Simulation summary

| Formula | Symmetry | Case | Theory | Remark | top zone-centre optical mode [cm-1] | experimental value |
|---|---|---|---|---|---|---|
| Cd4Zn3S5Te2 | R3m | - | Stillinger-Weber (force field) | without LO-TO splitting | 431 | - |
| TiSiO4 | F-43m | biaxial ε∥ = +1.5%, (001) plane | PBEsol | without LO-TO splitting | 1059 | - |
| TiCo2ZnGe2 | P-3m1 | - | MACE-MPA-0 (machine-learned potential) | without LO-TO splitting | 259 | - |
| CaAuAg3 | I4mm | - | r2SCAN | without LO-TO splitting | 170 | - |
| chalcopyrite AgInTe2 | - | P = 1.5 GPa | HSE06 | without LO-TO splitting | 174 | AgInTe2 (I-42d) at ambient pressure: highest zone-centre phonon = 168 cm⁻¹ (far-infrared reflectivity) |
| CsRbK2Se2 | P4mm | - | PBEsol | without LO-TO splitting | 149 | - |
| CaMg2Ag2 | I4/mmm | biaxial ε∥ = -1%, (100) plane | PBEsol | doubtful: the k-mesh, or the interpolation on it, may be too coarse; without LO-TO splitting | 282 | - |
| Sc2GeSe4 | R-3m | - | rVV10 | without LO-TO splitting | 264 | - |
| LuAl2GaN4 | Pmm2 | - | PET-MAD-S 1.6 (machine-learned potential) | without LO-TO splitting | 727 | - |
| ZnAl2SnN4 | I-4 | - | PBEsol | without LO-TO splitting | 705 | - |
| MoP2 | C2/m | in the NbP2 lattice | HSE06 | without LO-TO splitting | 406 | - |
| Au2GeSiS4 | Fmm2 | on the lattice of Ag2GeSiS4 | r2SCAN | without LO-TO splitting | 506 | - |